Computed values

* SnS (Pnma), +1.2% uniaxial strain along [001]: hybrid DFT (HSE06) calculated lowest direct band-gap energy E_dir 1.180 eV [measured: unstrained SnS (orthorhombic puckered-layer (Pmcn), Pnma): smallest direct gap 1.28 eV (300 K, polarized reflection/transmission)]
* Zn2SSe (P3m1), +0.75% [0001] uniaxial strain: hybrid DFT (HSE06) calculated lowest direct band-gap energy E_dir 2.629 eV